trigonal ordered Cd0.5Hg0.5Te (P3m1) / PBE (remark: without LO-TO splitting) / highest zone-center phonon frequency 133 cm⁻¹
LaRuSi (P4/nmm), -4.5% biaxial strain in the (001) plane / r2SCAN (remark: without LO-TO splitting) / highest zone-center phonon frequency 391 cm⁻¹
orthorhombic TiTaW (Imma) / EAM (force field) (remark: without LO-TO splitting) / highest zone-center phonon frequency 443 cm⁻¹
WC-type CrC, biaxial ε_∥ = -1%, (0001) plane / MACE-MPA-0 (machine-learned potential) (remark: without LO-TO splitting) / highest zone-center phonon frequency 426 cm⁻¹
B1 NaBr / PBE+D3(BJ) (remark: doubtful; without LO-TO splitting) / highest zone-center phonon frequency 161 cm⁻¹ [measured: NaBr (Fm-3m): highest zone-centre phonon 135 cm⁻¹ (film, far-infrared transmission)]
tetragonal ordered Al0.5Ga0.5N (P4/mmm), uniaxial strain ∥ [110]: +0.5% / PBEsol (remark: without LO-TO splitting) / highest zone-center phonon frequency 643 cm⁻¹
rhombohedral SnGeSTe (R3m) / PBEsol (remark: without LO-TO splitting) / highest zone-center phonon frequency 194 cm⁻¹
zinc-blende BP, biaxial ε_∥ = +1.5%, (001) plane / LDA (remark: without LO-TO splitting) / highest zone-center phonon frequency 810 cm⁻¹ [measured: unstrained BP (zinc blende, F-43m): highest zone-centre phonon 794 cm⁻¹ (300 K, Raman scattering)]
cubic perovskite CaMoO3, at p = 6 GPa / PBEsol (remark: without LO-TO splitting) / highest zone-center phonon frequency 756 cm⁻¹
hexagonal Rb2Te (P6_3/mmc), at p = 4.5 GPa / PET-MAD-S 1.6 (machine-learned potential) (remark: without LO-TO splitting) / highest zone-center phonon frequency 141 cm⁻¹
orthorhombic NiCuZn2 (Pmmm), biaxial ε_∥ = -1.2%, (010) plane / vdW-DF-cx (remark: without LO-TO splitting) / highest zone-center phonon frequency 260 cm⁻¹
Sc3GaC (Pm-3m) / PET-MAD-S 1.6 (machine-learned potential) (remark: without LO-TO splitting) / highest zone-center phonon frequency 510 cm⁻¹
zinc-blende GaN, at the lattice parameters of AlN / r2SCAN (remark: without LO-TO splitting) / highest zone-center phonon frequency 627 cm⁻¹ [measured: unstrained GaN (F-43m): highest zone-centre phonon 552 cm⁻¹]
B2 CoAl, uniaxial strain ∥ [001]: +2.25% / PET-MAD-S 1.6 (machine-learned potential) (remark: without LO-TO splitting) / highest zone-center phonon frequency 347 cm⁻¹
ZrTiO4 (Pmma), -4.5% biaxial strain in the (001) plane / PBEsol (remark: without LO-TO splitting) / highest zone-center phonon frequency 762 cm⁻¹ [measured: unstrained ZrTiO4 (alloy, Pbcn): highest zone-centre phonon 799 cm⁻¹ (Raman spectroscopy)]
LiSbTe2 (R-3m) / PBEsol (remark: without LO-TO splitting) / highest zone-center phonon frequency 220 cm⁻¹